First-principles data

compound & symmetry & system & method & result & measured \\
\hline
orthorhombic tridymite (silicon dioxide) & C222₁ & - & rMGGAC & calculated direct band gap 6.733 eV & SiO2 (P42/mnm): optical gap 8.75 eV (single crystal, 290 K, optical absorption threshold) \\
Ba3Ti2O7 & Fmm2 & at 2.5 GPa & rVV10 & calculated direct band gap 2.154 eV & - \\
tetragonal Cs₂GeCl₅Br & I4mm & -0.8% uniaxial deformation along [110] & HISS & calculated direct band gap 3.858 eV; strain energy 0.072 meV atom⁻¹; tension-positive uniaxial stress -0.089 GPa & - \\
Zn3WN4 & I-42m & - & HSE06 hybrid DFT & calculated direct band gap 3.507 eV & - \\
CaAgRhH6 & F-43m & +1.5% uniaxial strain along [001] & HSE06 hybrid DFT & calculated direct band gap 4.635 eV & - \\
CsLi2As & R-3m & - & DFT-LDA & calculated direct band gap 0.394 eV & - \\
tetragonal GaHg₂NaS₄ & I4̄2m & - & HSE06 hybrid DFT & calculated direct band gap 1.733 eV; m_h* (harmonic average over directions) 0.434 m0 & - \\
Ba3BSbO3 & P63/mmc & - & r2SCAN0+SOC & calculated direct band gap 3.176 eV & - \\